First-principles data

compound, space group, case, theory, remark, result, measured
CuSiO3, "Pmma, #51", "Al-on-Si substitution (Al_Si), 12.5% Al doping", rVV10, not the ground state; doubtful: the result may have an error that comes from the set-up or the analysis, calculated widest gap near the Fermi level 0.201 eV, "undoped CuSiO3 (dehydrated dioptase, R-3): band gap 3.52 eV (powder, 300 K, UV-VIS reflectance)"
RaSrHfSnO6, "F-43m, #216", "K-on-Ra substitution (K_Ra), substitution level 1/4", rSCAN, -, calculated widest gap near the Fermi level 4.646 eV; calculated gap between filled and empty levels 0.000 eV, -
chalcopyrite AgInS2, "I-42d, #122", "O-on-S substitution (O_S), substitution level 1/16", hybrid DFT (HSE06), -, calculated widest gap near the Fermi level 1.415 eV; calculated gap between filled and empty levels 1.415 eV, "undoped AgInS2 (chalcopyrite, I-42d): band gap 1.9 eV"
In2GaSe2S, "P3m1, #156", "neutral vacancy on the Se sublattice (V_Se) (site 3 of 4), supercell size: 36 atoms", DFT (LDA), -, calculated widest gap near the Fermi level 0.425 eV; calculated gap between filled and empty levels 0.425 eV, -
MgHgI2, "P63/mmc, #194", -, DD-r²SCANH, -, calculated widest gap near the Fermi level 4.778 eV; calculated gap between filled and empty levels 4.778 eV, -
In2Ga3Al3N8, "R3m, #160", "As-on-N substitution (As_N) (site 1 of 8), 3.12% As doping", SCAN+rVV10, -, calculated widest gap near the Fermi level 0.575 eV; calculated gap between filled and empty levels 0.575 eV, -
Ga4AlPSb4, "Imm2, #44", "neutral Sb on the Ga site (Sb_Ga) (site 4 of 4), supercell size: 30 atoms", hybrid DFT (HSE06), -, calculated widest gap near the Fermi level 0.608 eV; calculated gap between filled and empty levels 0.608 eV, -
MgSnO2, "Fmm2, #42", -, DFT (LDA), -, calculated widest gap near the Fermi level 2.456 eV; calculated gap between filled and empty levels 2.456 eV, -